Calculated properties

| compound | space group | system | theory | remark | result | measured |
|---|---|---|---|---|---|---|
| Cu3Be4Al5O16 | #2 | (010)-oriented surface | r2SCAN+U | - | E_surf 1.76 J/m^2 | - |
| calcium ferrite-type CaAl2O4 | - | - | DFT (r2SCAN) | - | optical dielectric constant calculated with r2SCAN 3.34 | - |
| BaPbS2 | R-3m | - | hybrid DFT (HSE06) | - | computed bandgap 2.55 eV | - |
| Ca6ZrO8 | #225 | - | DFT (r2SCAN) | - | ρ_calc 3.52 g/cc; energy relative to competing phases 16 meV/atom; E_coh 6.06 eV per atom | - |
| InSnI3 | #148 | - | r2SCAN+rVV10 | - | E_form -0.47 eV per atom | - |
| α′-tetraphosphorus triselenide | - | - | r2SCAN+rVV10 | - | shear modulus μ 5 GPa; tensile modulus 14 GPa | - |
| NaAgP6O16 | P1 | - | hybrid DFT (HSE06) | - | computed bandgap 4.80 eV | - |
| Cr2ZrTe4 | C2/m | - | r2SCAN+rVV10 | - | K_0 56 GPa | - |
| Mg5Ta4O15 | #158 | - | hybrid DFT (HSE06) | - | computed E_g (direct) 5.71 eV; ρ_calc 6.98 g/cc; energy relative to competing phases 22 meV/atom | - |
| Ti4WC4N | #12 | (101)-oriented surface | DFT (r2SCAN) | - | E_vac − E_F 3.59 eV | - |
| Ti3Co4Al8 | Fm-3m | - | DFT (r2SCAN) | - | magnetic moment per atom 0.00 Bohr magnetons per atom | - |
| Pt6CuTe | #225 | (100)-oriented surface | r2SCAN+rVV10 | - | E_vac − E_F 5.11 eV | - |
| Bi(TeO3)I | P21/c | - | G0W0 from r2SCAN | - | computed G0W0 band gap 3.95 eV | - |
| TiVO4F·H2O | #1 | - | r2SCAN+D4 | - | ρ_calc 3.25 g/cc; energy relative to competing phases 85 meV/atom | - |
| La5Y3O12 | I213 | O vacancy | the study of a defect (r2SCAN, against HSE06's band edges) | - | oxygen vacancy formation energy (oxygen-poor limit, E_F at midgap) -1.52 eV | - |
| Bi2B3Br3 | #140 | - | r2SCAN+rVV10 | - | computed bandgap 1.65 eV | - |
| Hf3Si3As2Te | C2/m | - | DFT (r2SCAN) | - | K_0 120 GPa | - |
| MgNi8Zn11Ge4 | #44 | - | r2SCAN+rVV10 | - | K_0 141 GPa | - |
| Fe9Al2B9 | #63 | - | DFT (r2SCAN) | - | surface energy of the most stable facet and termination 2.05 J/m^2; electron work function for the energetically most favorable surface orientation and termination 4.02 eV | - |
| Ru2TiSb | #139 | (213)-oriented surface | DFT (r2SCAN) | - | E_vac − E_F 3.88 eV | - |
| Ga32As8P23N | #121 | - | r2SCANh | - | computed bandgap 1.64 eV | - |
| YTc2 | #227 | - | DFT (r2SCAN) | - | E_form -0.14 eV per atom | - |
| ZrNi4P2 | #136 | - | DFT (r2SCAN) | - | mean atomic volume 12.0 Å^3/atom | - |
| Zr3WRe5 | #166 | (11-20)-oriented surface | DFT (r2SCAN) | - | E_surf 2.99 J/m^2 | - |
| TlAg47S24 | #10 | (11-1)-oriented surface | DFT (r2SCAN) | perhaps lowered by a distortion | E_surf 0.37 J/m^2 | - |
| BeS2O7 | P-421m | - | r2SCAN+rVV10 | - | E_form -1.63 eV per atom | - |
| Ba4La2Cu5TaO14 | P4/mbm | - | DFT-PBEsol | - | K_0 110 GPa | - |
| CsBa2LaPt2Zn2C12 | #164 | - | DFT (r2SCAN) | - | ρ_calc 6.19 g/cc; energy relative to competing phases -1 meV/atom; E_coh 6.05 eV per atom; density of states at the Fermi level 0.29 per eV per atom | - |
| Cr2(TeO3)3 | P63/m | (10-10) surface | DFT (r2SCAN) | - | E_surf 0.64 J/m^2 | - |
| yttrium fluoride | #221 | - | DFT (r2SCAN) | - | mean atomic volume 20.6 Å^3/atom | YF3 (Pnma): volume 11.95 Å³/atom (diffraction) |
| Zr5Cd4 | #123 | - | DFT-PBEsol | - | ρ_calc 8.04 g/cc; energy relative to competing phases 31 meV/atom; density of states at the Fermi level 0.98 per eV per atom | - |
| Sr2Nb3Ru8Sn5 | #139 | - | r2SCAN+rVV10 | - | shear modulus μ 55 GPa; tensile modulus 140 GPa | - |